Simulation summary

Compound, Space group, Case, Method, Remark, Result, measured
AgAs2, Pnnm, -, DFT (PBE), -, unit cell dimension a 3.851 Å; length of lattice vector b 7.950 Å; length of lattice vector c 4.521 Å; density 6.184 g/cc; ⟨d_NN⟩ 2.545 Å; minimum nearest-neighbour distance 2.506 Å, -
MoTeSe, -, sheet, rSCAN, doubtful: it includes the strain energy of another functional's geometry, mixing energy relative to isostructural MoTe2 and MoSe2 sheets -42.57 meV/atom, -
Fe5Co2, C2/m, -, PET-OMat-S (machine-learned potential), -, "G_H 84.13 GPa; polycrystalline Young's modulus (Hill) 213.6 GPa; VRH Poisson's ratio 0.269; longitudinal acoustic velocity (polycrystalline average) 5.692 km/s; speed of sound (shear waves, polycrystal) 3.198 km/s; Debye temperature derived from elastic moduli 470.0 K", -
KNaTe, Pnma, -, DFT (r2SCAN), -, unit cell dimension a 8.566 Å; length of lattice vector b 5.148 Å; length of lattice vector c 9.223 Å; density 3.098 g/cc; ⟨d_NN⟩ 3.264 Å; minimum nearest-neighbour distance 3.125 Å, "a = 8.521 Å (Guinier X-ray powder diffraction, on the paper's own axes)"
pyrite-type palladium diarsenide, -, "sulfur on the arsenic site, S doping level: 12.5%", DFT (LDA), -, mean density of states in a window of roughly ±0.4 eV centred on E_F 0.326 states/eV per atom, -
(11-20) Ge3C surface, P-6m2, 3.6 Å thick layer, DFT (LDA), -, mean density of states in a window of roughly ±0.2 eV centred on E_F 0.284 states/eV per atom, -
(010) WTiSi2 surface, P-6m2, 4.5 Å thick layer, DFT (r2SCAN), -, WF 3.80 eV, -
(11-20) ordered AlP0.5Sb0.5 surface, R3m, 14.4 Å thick layer, DFT (PBE), -, calculated band gap 0.31 eV, -
NbS2, P63mc, -, PBE+D3(BJ), -, unit cell dimension a 3.315 Å; length of lattice vector c 11.69 Å; density 4.689 g/cc; ⟨d_NN⟩ 2.466 Å; average layer spacing d_avg 5.845 Å, "NbS2 (rhombohedral, R3m): density = 4.4 g/cm³ (298 K)"
ordered Ge0.7Si0.3, R3m, "neutral antisite germanium on the silicon sublattice (site 2 of 3), Si-rich limit, 30-atom supercell", DFT (LDA), -, defect formation energy -0.07 eV, -
SnSi4C5, P3m1, "neutral Si vacancy (site 3 of 4), 30-atom cell", DFT (PBE), -, average displacement of first-nearest-neighbor atoms away from the defect site 0.196 Å; maximum displacement of a host atom from its unrelaxed position 0.324 Å, -
MgAl3B8, P6/mmm, "In substituting for Mg, 1 in 4", DFT (PBE), "doubtful: the k-mesh, or the interpolation on it, may be too coarse", mean density of states in a window of roughly ±0.4 eV centred on E_F 0.119 states/eV per atom, -
fluorite CdF2, Fm-3m, -, PET-MAD-S 1.6 (machine-learned potential), -, mean atomic volume 13.0 A^3/atom, volume = 13.03 Å³/atom (diffraction)
MgCd2Te3, Imm2, "Ga substituting for Mg, 1 in 5", mBJ, -, calculated widest band gap in the vicinity of the Fermi level 1.760 eV; calculated HOMO-LUMO energy gap ΔE_HL 0.000 eV, -
(111) CaF2-type cobalt disilicide surface, -, 9.2 Å thick layer, DFT (LDA), -, mean density of states in a window of roughly ±0.2 eV centred on E_F 0.670 states/eV per atom, -
TiNb2CN2, Imm2, -, DFT (LDA), doubtful: it includes the strain energy of another functional's geometry, E_form -1.40 eV/atom, -
(11-20) delta′-niobium nitride surface, -, 6.0 Å thick layer, DFT (PBE), -, ⟨d_NN⟩ 2.076 Å; film thickness (nucleus to nucleus) 4.392 Å; minimum nearest-neighbour distance 2.015 Å, -
(010) InGa5As6 surface, Cm, 18.6 Å thick layer, DFT (PBE), -, electron affinity (EA) 4.33 eV, -
ordered Hf1.5Zr0.5CN, Pm, "neutral missing nitrogen atom (next to 5 Hf and 1 Zr), 32-atom supercell", DFT (PBEsol), -, mean density of states in a window of roughly ±0.4 eV centred on E_F 0.235 states/eV per atom, -
CaPbMo2O8, I-4, "neutral Cu interstitial, 24-atom cell", DFT (r2SCAN), -, maximum displacement of a host atom from its unrelaxed position 0.205 Å, -
YCI, C2/m, "sheet, 2 layers", r²SCAN+rVV10, -, WF 4.40 eV, -
ordered InP0.5Sb0.5, R-3m, -, SevenNet-l3i5 (machine-learned potential), -, G_H 17.71 GPa; polycrystalline Young's modulus (Hill) 48.33 GPa; single-crystal elastic constant C11 82.85 GPa; single-crystal elastic constant C12 43.54 GPa; single-crystal elastic constant C13 51.05 GPa; single-crystal elastic constant C33 77.27 GPa, -
(11-20) Co3Ge2 surface, P-6m2, 7.8 Å thick layer, DFT (PBE), -, magnetic moment per atom 0.46 μB/atom, -
(11-20) In3P2As surface, P3m1, 6.3 Å thick layer, DFT (LDA), -, ionization energy 5.28 eV, -